DFT results

- Li₂SiN₂ [I4̄2d]: r²SCAN mass density 2.57 g/cm^3, energy relative to competing phases 47 meV per atom, cohesive energy (E_coh) 4.55 eV atom⁻¹
- LaGeI [P3̄m1]: r²SCAN+rVV10 ΔH_f -1.3 eV atom⁻¹
- dysprosium chloride (DyCl₃) [C2/m]: r²SCAN+rVV10 mass density 3.75 g/cm^3, energy relative to competing phases 37 meV per atom [expt.: density 3.67 g/cm³ (273 K)]
- Os₃GaSiP [P2₁2₁2₁]: r²SCAN total magnetic moment per atom 0.0 μ_B/atom
- orthorhombic calcium stannate: r²SCAN volume per atom 12 Å3/atom [expt.: volume 12.42 Å³/atom (diffraction)]
- CaTcH₈ [I4mm]: r²SCAN highest Γ-point phonon frequency without LO–TO splitting 1935 cm^-1, frequency of the lowest-lying optical mode 79 cm^-1, vibrational frequency of hydrogen moving in phase with its own copies 1210 cm^-1
- MgZn(SeO₃)₂ [P2₁/c]: r²SCAN mass density 5.00 g/cm^3, energy relative to competing phases 41 meV per atom, cohesive energy (E_coh) 3.98 eV atom⁻¹
- lithium azide (LiN₃) [C2/m]: r²SCAN+rVV10 volume per atom 10 Å3/atom